PET-OMat-S (machine-learned potential) run on Co2 Mo1 Y2 [Immm] finished: average volume per atom = 18.8 A^3/atom
WC run on Al1 Cd2 [Immm] finished: average volume per atom = 19.5 A^3/atom
HSE06 run on Co1 Fe10 Pd1 [P-1] finished: average volume per atom = 12.5 A^3/atom
LDA run on Cu2 Mn1 Pt1 [P4/mmm], at a pressure of 10 GPa finished: average volume per atom = 11.9 A^3/atom
optB86b-vdW run on Mg2Pt9Ni [P4/mmm] finished: average volume per atom = 14.9 A^3/atom
PET-OMAD-S (machine-learned potential) run on CuBS2 [I-42d], -1.6% biaxial strain in the (100) plane finished: average volume per atom = 13.5 A^3/atom
PBEsol run on Hf1 Sn2 [P6422] finished: average volume per atom = 21.7 A^3/atom
PBEsol run on Au1 Cu2 Ni3 [P6/mmm] finished: average volume per atom = 13.7 A^3/atom
PBEsol run on Sn4Ge2S3Te3 [P2/m], at 1.5 GPa finished: average volume per atom = 25.4 A^3/atom
MACE-MPA-0 (machine-learned potential) run on Al4 Cu1 Ni2 [R-3m] finished: average volume per atom = 15.3 A^3/atom
PBEsol run on Cs3Au2I [C2/m], Immm order finished: average volume per atom = 49.2 A^3/atom
r2SCAN run on H6 Ni1 Pb1 [R-3m], (10-10)-plane biaxial strain: -1.2% finished: average volume per atom = 9.0 A^3/atom
r2SCAN run on Cd4 S1 Se2 Te1 [Amm2], at a pressure of 8 GPa finished: average volume per atom = 26.0 A^3/atom
HSE06 run on Hg4 Mg3 Se2 Te5 [R3m] finished: average volume per atom = 32.5 A^3/atom
r2SCAN+D3(BJ) run on C18H12N6NiS4 [P-1], at a pressure of 1 GPa finished: average volume per atom = 11.6 A^3/atom [experiment: C18H12N6NiS4 (P-1) at ambient pressure: volume = 12.39 Å³/atom (15 K, diffraction)]
r2SCAN+D3(BJ) run on SnSe2 [Pa-3] finished: average volume per atom = 24.7 A^3/atom [experiment: SnSe2 (P-3m1): volume = 25.64 Å³/atom (diffraction)]